First-principles data

Ca₂Pd₃Si₂ [C2/m] | r2SCAN | average volume per atom: 19.1 Å³ per atom
CrCoRh₂ [Pmmm] | r2SCAN | average volume per atom: 13.1 Å³ per atom
CuC₁₀N₂H₆Br₆ [P1̄] | r²SCAN+rVV10 | average volume per atom: 15.6 Å³ per atom; vs measured: volume = 16.30 Å³/atom (295 K, diffraction)
BiHgSbS₄ [C2/m] | r²SCAN+rVV10 | average volume per atom: 25.2 Å³ per atom